the hafnium phosphide Hf₃P₄ in R3̄m was studied in DFT (PBEsol), where its lowest optical phonon at the zone centre (negative if imaginary) equals 29.96 cm⁻¹.
Within DFT (r2SCAN), the tin lead silicide Sn₂Pb₉Si in P3m1 is found to have a lowest optical phonon at the zone centre (negative if imaginary) of 13.09 cm⁻¹.
the scandium sulfide Sc₄S in R3̄m (2 GPa) was studied in MACE-MPA-0 (machine-learned potential), where its lowest optical phonon at the zone centre (negative if imaginary) equals 75.35 cm⁻¹.
VS₂ (vanadium disulfide) in P6₃mc was studied in rVV10 (remark: not the ground state; doubtful), where its lowest optical phonon at the zone centre (negative if imaginary) equals 29.51 cm⁻¹.
the rubidium platinum sulfide Rb₂PtS₂ in Immm was studied in DFT (PBEsol), where its lowest optical phonon at the zone centre (negative if imaginary) equals 59.47 cm⁻¹, its mean electronic relative permittivity equals 5.551 and its long-wavelength refractive index (mean over directions) equals 2.356.
Within DFT (PBEsol), MgNaAsO₄ in I4̄ (10 GPa) is found to have a lowest optical phonon at the zone centre (negative if imaginary) of 160.7 cm⁻¹, a mean electronic relative permittivity of 2.700, a long-wavelength refractive index (mean over directions) of 1.643 and a birefringence (extraordinary less ordinary index) of -0.029.
Zn₂HgSSe₂ in Cm was studied in PET-MAD-S 1.6 (machine-learned potential), where its lowest optical phonon at the zone centre (negative if imaginary) equals 35.37 cm⁻¹, its mean lattice thermal conductivity at 300 K equals 1.867 W/(m K) and its mean lattice thermal conductivity at 300 K with a single isotope of each element equals 1.885 W/(m K).
Within DFT (PBEsol), Al₂InBN₄ in P4̄2m (uniaxial strain ε = +3.6% along [001]) is found to have a lowest optical phonon at the zone centre (negative if imaginary) of 202.7 cm⁻¹, a mean lattice thermal conductivity at 300 K of 41.69 W/(m K), a lattice thermal conductivity across the c axis at 300 K of 44.03 W/(m K), a lattice thermal conductivity along the c axis at 300 K of 37.02 W/(m K) and a mean lattice thermal conductivity at 300 K with a single isotope of each element of 42.02 W/(m K).
Within DFT (r2SCAN), ordered Sn₀.₀₆₂₅Ge₀.₇₅Si₀.₁₈₇₅ in P3m1 is found to have a lowest optical phonon at the zone centre (negative if imaginary) of 33.81 cm⁻¹.
Bi₂Cu₂O₂SSe in P4mm (+2.4% strain along [001], no Poisson relaxation) was studied in rVV10, where its lowest optical phonon at the zone centre (negative if imaginary) equals 15.80 cm⁻¹.
GaAgTe₂O₈ in C2/m was studied in DFT (PBEsol), where its lowest optical phonon at the zone centre (negative if imaginary) equals 48.53 cm⁻¹.
the cobalt iodide CoI₃ in R3̄ was studied in r2SCAN+rVV10, where its lowest optical phonon at the zone centre (negative if imaginary) equals 62.78 cm⁻¹.
Ge₉C in R3m (uniaxial strain ε = +1.6% along [0001]) was studied in PET-OMAD-S (machine-learned potential), where its lowest optical phonon at the zone centre (negative if imaginary) equals 43.31 cm⁻¹.
the hafnium telluride Hf₃Te₂ in I4/mmm was studied in vdW-DF-C09, where its lowest optical phonon at the zone centre (negative if imaginary) equals 65.55 cm⁻¹.
Within DFT (r2SCAN), the mercury zinc telluride HgZn₂Te₃ in P3m1 (+2.4% shear, axes [11̄00] and [112̄0]) is found to have a lowest optical phonon at the zone centre (negative if imaginary) of 23.98 cm⁻¹.
Within DFT (r2SCAN), CdLi₂SiSe₂STe in Cm is found to have a lowest optical phonon at the zone centre (negative if imaginary) of 54.75 cm⁻¹, a mean electronic relative permittivity of 5.410 and a long-wavelength refractive index (mean over directions) of 2.326.
ordered In₀.₅Al₀.₅S₀.₅Se₀.₅ in Pm was studied in rVV10, where its lowest optical phonon at the zone centre (negative if imaginary) equals 47.75 cm⁻¹.
Within hybrid DFT (HSE06), VPd2Au in P4/mmm (+1.5% uniaxial strain along [100]) is found to have a lowest optical phonon at the zone centre (negative if imaginary) of 75.34 cm⁻¹.
the scandium indium aluminum nitride ScInAlN₃ in P3m1 was studied in PET-MAD-S 1.6 (machine-learned potential), where its lowest optical phonon at the zone centre (negative if imaginary) equals 144.2 cm⁻¹, its mean lattice thermal conductivity at 300 K equals 9.415 W/(m K), its lattice thermal conductivity across the c axis at 300 K equals 9.327 W/(m K), its lattice thermal conductivity along the c axis at 300 K equals 9.591 W/(m K) and its mean lattice thermal conductivity at 300 K with a single isotope of each element equals 9.422 W/(m K).
Sc₂Rb₂F₄Br₃Cl in I4mm (biaxial ε∥ = -4.5%, (001) plane) was studied in DFT (PBEsol), where its lowest optical phonon at the zone centre (negative if imaginary) equals -124.3 cm⁻¹, its mean electronic relative permittivity equals 3.079, its long-wavelength refractive index (mean over directions) equals 1.755 and its birefringence (extraordinary less ordinary index) equals 0.184.
Au2CuAl3 in P-3m1 was studied in EAM (force field), where its lowest optical phonon at the zone centre (negative if imaginary) equals 47.18 cm⁻¹.
Within hybrid DFT (HSE06), the strontium calcium bismuth sulfide Sr₂Ca₂Bi₂S in I4/mmm (-4.5% strain along [001], no Poisson relaxation) is found to have a lowest optical phonon at the zone centre (negative if imaginary) of 40.63 cm⁻¹.
chalcopyrite magnesium silicon nitride was studied in DFT (r2SCAN), where its lowest optical phonon at the zone centre (negative if imaginary) equals 304.5 cm⁻¹, its mean lattice thermal conductivity at 300 K equals 66.79 W/(m K), its lattice thermal conductivity across the c axis at 300 K equals 69.19 W/(m K), its lattice thermal conductivity along the c axis at 300 K equals 62.00 W/(m K) and its mean lattice thermal conductivity at 300 K with a single isotope of each element equals 71.42 W/(m K). In the lab, MgSiN2 (Pna21) shows a thermal conductivity of 23 W/(m K) (polycrystal, 300 K) and a thermal conductivity of 21.9 W/(m K) (ceramic).
CaGe₂O₅ in P1̄ (biaxial ε∥ = +2%, (100) plane) was studied in hybrid DFT (HSE06), where its lowest optical phonon at the zone centre (negative if imaginary) equals 88.59 cm⁻¹.
Within SevenNet-l3i5 (machine-learned potential), CaAu2AgZn2 in P-3m1 is found to have a lowest optical phonon at the zone centre (negative if imaginary) of 44.65 cm⁻¹.
Within DFT (PBEsol), the cesium lead fluoride Cs₂PbF₆ in P3̄m1 (4.5 GPa) is found to have a lowest optical phonon at the zone centre (negative if imaginary) of 78.20 cm⁻¹, a mean electronic relative permittivity of 2.723, a long-wavelength refractive index (mean over directions) of 1.650 and a birefringence (extraordinary less ordinary index) of -0.025.
Within PET-MAD-S 1.6 (machine-learned potential), baddeleyite-type titanium dioxide (biaxial ε∥ = -1.5%, (001) plane) is found to have a lowest optical phonon at the zone centre (negative if imaginary) of 127.2 cm⁻¹.
the strontium copper phosphide SrCu₄P₂ in R3̄m was studied in DFT (r2SCAN), where its lowest optical phonon at the zone centre (negative if imaginary) equals 67.97 cm⁻¹.
Within PET-OMAD-S (machine-learned potential), the hafnium vanadium titanium nitride HfVTi₂N₄ in Cmmm is found to have a lowest optical phonon at the zone centre (negative if imaginary) of -123.9 cm⁻¹.
Within DFT (PBEsol), PbZn3Te4 in P-43m is found to have a lowest optical phonon at the zone centre (negative if imaginary) of 29.14 cm⁻¹.
intermetallic ScCuPb in F4̄3m was studied in DFT (LDA), where its lowest optical phonon at the zone centre (negative if imaginary) equals 173.3 cm⁻¹.
Cd5S4Se in R3m (at 2 GPa) was studied in hybrid DFT (HSE06), where its lowest optical phonon at the zone centre (negative if imaginary) equals 26.43 cm⁻¹.